Computed values

Task: estimate the HSE06 ΔSCF result for a C atom (bonded to 4 Si at 1.83 to 2.06 Å; 1.8 Å from the defect's centre; 1.1 Å into the 4H-SiC from the interface at the Si face (0001) of 4H-SiC) at a Si dangling bond (backed by three C) (charge +1; 1.0 Å into the 4H-SiC from the interface at the Si face (0001) of 4H-SiC) in a stack of SiO2 on the polar faces of 4H-SiC (model 3) (remark: atoms' shifts narrowly missed their lab check; one small model of the interface).
Answer: core-level C 1s binding-energy shift (relative to the mean line inside the 4H-SiC without the defect) 1.43 eV

Q: What does DFT-r2SCAN give for a Ga atom (bonded to 4 O; 3.72 Å from the defect) at an O vacancy (charge +2; the missing O was bonded to 1 Ga and 3 Zn; nearest metals Zn at 2.1 Å, Zn at 2.6 Å, Zn at 2.7 Å, Ga at 2.9 Å and In at 3.5 Å) in amorphous-phase InGaZnO4 (remark: not checked against measurements; a learned potential made the glass; without the cell's charged background, about 0.2 eV higher per unit of positive charge; with the core hole its sign may differ)?
A: The initial-state Ga 1s binding-energy shift (relative to its element's mean in the defect-free film) is 0.20 eV and the initial-state Ga 1s binding-energy shift (relative to the same atom without the defect) is 0.30 eV.

Q: What does RPBE//rev-vdW-DF2 give for the surface reaction cyclo[CH(SiI2)CHCHCHCH](ads) → cyclo[CH(SiI)CHCHCHCH](ads) + I(ads) on NiSi(111) with mixed Ni/Si termination (remark: the top lies below the separated reactants or products)?
A: The activation barrier from the adsorbed reactant is -0.08 eV.

Task: estimate the transition-state theory on r²SCAN+rVV10 result for the reaction Si-O + H2 → Si-H + H-O of one molecule with one Si-O bond in vitreous SiO2 (at one 1.64 Å bond picked for a low product, with the attacked Si bonded to 4 O, and the leaving O to 2 Si at an angle of 157° to the bond) (remark: not checked against measurements; a learned potential made the glass; no tunnelling or back reaction).
Answer: log10 of the prefactor in s⁻¹ (including the zero-point term, 900 °C) 11.7

Task: estimate the DFT-PBEsol result for the band of the O-H stretch of OH bonded to two Ta (the higher in wavenumber of 2 such; one mode per cell) on a-Ta2O5 with 4.7 surface OH sites per nm² (1.3 nm² cell) (remark: one small patch, and a learned potential made the glass).
Answer: mean length of the stretching bonds 0.971 Å

Task: estimate the LAK on r²SCAN geometries result for an O atom (bonded to 4 In; 2.92 Å from the defect) at interstitial H (charge +1; as a hydroxyl; nearest metals Zn at 2.4 Å, In at 2.6 Å, Ga at 2.6 Å, In at 2.8 Å and In at 3.1 Å) in amorphous 5:1:3 indium-gallium-zinc oxide (remark: such values missed their lab check; a learned potential made the glass).
Answer: quadrupole coupling C_Q of ¹⁷O -0.77 MHz

Task: estimate the r²SCAN+rVV10 result for polar orthorhombic (Pca21) ZrO2 with La on 6.25% of the cation sites and compensating vacancies on 1.56% of the O sites ((001) film at -3% biaxial strain, one quasi-random Zr30La2O63 cell) (remark: not checked against measurements).
Answer: lattice constant a 5.141 Å, lattice constant b 4.934 Å and lattice constant c 5.244 Å

Q: What does scalar-relativistic MP2 give for a single gas-phase pair of neutral Tc and Pd atoms (lowest electronic state found, relative to the separate atoms) (remark: not checked against measurements)?
A: The interaction energy (0.4 Å apart) is 5478.0 eV, the interaction energy (0.45 Å apart) is 3881.8 eV, the interaction energy (0.5 Å apart) is 2845.4 eV, the interaction energy (0.6 Å apart) is 1626.7 eV, the interaction energy (0.7 Å apart) is 953.2 eV and the interaction energy (0.8 Å apart) is 551.1 eV.

Task: estimate the r²SCAN+rVV10//rev-vdW-DF2 result for the reaction Al(CH3CH(CH2)CH3)2Cl* → Al(CH3CH(CH2)CH3)Cl* + CH3CH(CH2)CH3* on Al-terminated θ-CuAl2(001) (remark: the same calculation in rev-vdW-DF2 missed its lab check).
Answer: activation barrier from the adsorbed reactant 0.48 eV and energy of the transition state relative to the gas-phase reactant -1.20 eV

Task: estimate the r²SCAN-D4//PBE0-D3(BJ) result for the gas-phase reaction Si(OMe)3(OSiMe3) → Si(OMe)3 + OSiMe3 (remark: not checked against measurements).
Answer: bond dissociation enthalpy at 298 K 565.2 kJ/mol

Q: What does r²SCAN+rVV10 give for the etch reaction AgCl(s) + HNMe2(g) → Ag(NMe2)(g) + HCl(g) of bulk crystalline AgCl (space group Fm-3m)?
A: The overall reaction energy per atom removed is 4.14 eV.

Task: estimate the B2GP-PLYP-D3(BJ)//ωB97X-D3(BJ) result for the gas-phase electron-impact dissociative ionization Au(CO) + e⁻ → Au⁺ + CO + 2e⁻ (remark: not checked against measurements).
Answer: thermochemical threshold energy at 0 K 9.87 eV

Task: estimate the optB88-vdW//rev-vdW-DF2 result for an adlayer of AlCl on the Al-terminated (110) surface of Al3Ti (1.4 nm² cell) (remark: not checked against measurements; the surface itself rearranges).
Answer: mean adsorption energy per adsorbate (negative if bound) (8.6 per nm²) -1.82 eV and mean adsorption energy per adsorbate (negative if bound) (11.4 per nm²) -1.60 eV

Task: estimate the DFT-PBEsol result for the 8-formula-unit anatase TiO2 supercell with 1 Ce substituted for Ti (stress-free, space group Cm) (remark: not checked against measurements; functionals give different space groups).
Answer: lowest zone-center optical phonon (24-atom cell, no LO-TO splitting) 25 cm-1 and highest zone-center optical phonon (24-atom cell, no LO-TO splitting) 831 cm-1

Task: estimate the PBE0-D3(BJ)/SMD//B3LYP-D4 result for the aqueous cleavage of the Ge-O bond of GeCl3-OGeH3 (a cluster model of GeO2) by F⁻ (3 further explicit waters, etchant at 1 mol/L, associative path) (remark: this method missed its lab check; the change with temperature is unreliable; rough, as its top isn't a saddle).
Answer: log10 of the Eyring rate per bond in s⁻¹ (80 °C, 1 mol/L of etchant) 4.4

Task: estimate the r²SCAN+rVV10 result for the reaction [C5H4N]* + MoO2Cl2 → Cl* + [C5H4N]MoO2Cl* at a full inhibitor layer of pyridine (bound by pyridine → C5H4N* + ½ H2; 4.7 per nm²), less one molecule per cell, on clean tungsten (110) surface (1.48 nm² cell) (remark: not checked against measurements).
Answer: reaction energy (from the separated reactants to the adsorbed products) -2.78 eV

Task: estimate the DFT-r2SCAN result for tetragonal molybdenum silicide MoSi2 (space group I4/mmm) (C11b structure, under a constant hydrostatic tension of 2 GPa, in shear on (110) along [1-11], other stresses relaxed, stress and strain counted from the hydrostatic state).
Answer: strain normal to the plane (at 21% shear strain) 3.0 %, strain normal to the plane (at 24.5% shear strain) 3.9 %, strain normal to the plane (at 28% shear strain) 5.0 % and strain normal to the plane (at 31.5% shear strain) 6.0 %

Task: estimate the ωB97X-D3(BJ) result for gaseous BFCl2⁻ (doublet, anion of: dichlorofluoroborane).
Answer: harmonic wavenumber (mode 1 of 6 in ascending order) 218 cm-1, harmonic wavenumber (mode 2 of 6 in ascending order) 302 cm-1, harmonic wavenumber (mode 3 of 6 in ascending order) 390 cm-1, harmonic wavenumber (mode 4 of 6 in ascending order) 565 cm-1, harmonic wavenumber (mode 5 of 6 in ascending order) 661 cm-1 and harmonic wavenumber (mode 6 of 6 in ascending order) 1066 cm-1

Task: estimate the DFT-PBEsol result for hexagonal HfB2.
Answer: lattice constant a 3.128 Å and lattice constant c 3.447 Å
Measurements on HfB2 (P6/mmm) find a = 3.14, c = 3.48 Å (powder).

Task: estimate the PBEsol + Boltzmann transport with electron-phonon scattering result for B19 MoRh (space group Pmma) (axes b < a < c) (remark: the same calculation in r2SCAN missed its lab check on Hall coefficients for a constant mean free path; the lattice has imaginary phonons at 295 K in one or more functionals).
Answer: ordinary weak-field Hall coefficient at 295 K (negative if electron-like) (field along a) 2.21 ×10⁻¹⁰ m³/C, ordinary weak-field Hall coefficient at 295 K (negative if electron-like) (field along b) 3.29 ×10⁻¹⁰ m³/C, ordinary weak-field Hall coefficient at 295 K (negative if electron-like) (field along c) 1.56 ×10⁻¹⁰ m³/C, ordinary weak-field Hall coefficient at 295 K (negative if electron-like) (averaged over directions) 2.36 ×10⁻¹⁰ m³/C and phonon-limited Hall mobility at 295 K (from the means over directions) 22 cm²/(V s)

Q: What does DFT-HSE06 give for tetragonal yttrium palladium oxide YPd2O4 (space group I41/a) (r2SCAN structure)?
A: The product ρλ of resistivity and mean free path (constant mean free path, along a) is 18.9 ×10⁻¹⁶ Ω m², the product ρλ of resistivity and mean free path (constant mean free path, along c) is 4340 ×10⁻¹⁶ Ω m² and the product ρλ of resistivity and mean free path (constant mean free path, from the conductivity's mean over directions) is 28.3 ×10⁻¹⁶ Ω m².

Q: What does PBEsol ΔSCF on HSE06 geometries give for an O atom (bonded to 2 Si at 1.60 Å with an angle of 166°; 1.3 Å into the amorphous SiO2 from the interface) in a stack of a-SiO2 on a-InGaZnO4 (model 2) (remark: atoms' shifts narrowly missed their lab check; one small model of the interface; includes this model's interface dipole)?
A: The core-level O 1s binding-energy shift (relative to the mean line inside the amorphous InGaZnO4) is 1.78 eV, the initial-state part of the O 1s shift (relative to the mean line inside the amorphous InGaZnO4) is 0.07 eV and the final-state (screening) part of the O 1s shift (relative to the mean line inside the amorphous InGaZnO4) is 1.71 eV.

Q: What does DFT-r2SCAN give for B2 PdBe (space group Pm-3m) (remark: not checked against measurements; the lattice has imaginary phonons at 295 K in one or more functionals)?
A: The share of the projected density of states at the Fermi level (Pd s orbitals) is 28 %, the share of the projected density of states at the Fermi level (Pd p orbitals) is 5 %, the share of the projected density of states at the Fermi level (Pd d orbitals) is 49 %, the share of the projected density of states at the Fermi level (Be s orbitals) is 4 % and the share of the projected density of states at the Fermi level (Be p orbitals) is 14 %.

Q: What does DFT-PBEsol give for a single Cu adatom at a close-packed step on Cu(100) with Co in every other edge site (remark: the added element's arrangement is assumed)?
A: The energy at the step's foot relative to the terrace is -0.493 eV.